| Formula | Space group | System | experiment | Method | Volume [Å³/atom] |
|---|---|---|---|---|---|
| C₇H₆N₂ | P2₁, no. 4 | at 2 GPa | C7H6N2 (P21) at ambient pressure: volume = 9.55 Å³/atom (110 K, diffraction) | HSE06+D3 | 8 |